Computed values

LDA run on IrCuZnGa in I-4m2 finished: volume = 13 Å³ per atom
r2SCAN+D3(BJ) run on TaVWRu in P4mm, -1.5% uniaxial strain along [110] finished: volume = 15 Å³ per atom
PBEsol run on Mg3ZnO4 in C2/m finished: volume = 9 Å³ per atom
PET-OMat-S (machine-learned potential) run on orthorhombic Ti4Bi2Sb5As in #38, +2.4% (010) biaxial strain finished: volume = 23 Å³ per atom
PET-OMAD-S+D3(BJ) (machine-learned potential) run on cubic LiHfPdGa in #216 finished: volume = 15 Å³ per atom
r²SCAN run on rhombohedral ScInS3 in #161 finished: volume = 22 Å³ per atom
HISS run on Pt3Mg in Pm-3m finished: volume = 15 Å³ per atom; vs expt.: Pt3Mg (P4/mmm): volume = 14.00 Å³/atom (diffraction)
r2SCAN+SOC run on tetragonal Sc3Zr in #139 finished: volume = 24 Å³ per atom
HSE06+D3 run on monoclinic bismuth sulfoiodide in #11 finished: volume = 36 Å³ per atom; vs expt.: BiSI (Pnma): volume = 29.62 Å³/atom (diffraction)
PET-MAD-S 1.6+D3(BJ) (machine-learned potential) run on rhombohedral Na4RaP2 in #166, uniaxial strain ε = -2% along [1-100] finished: volume = 25 Å³ per atom
HISS run on Cd2Sn2SSe3 in Pmm2 finished: volume = 24 Å³ per atom
TM run on Sr2AuCuAs2 in P-6m2 finished: volume = 23 Å³ per atom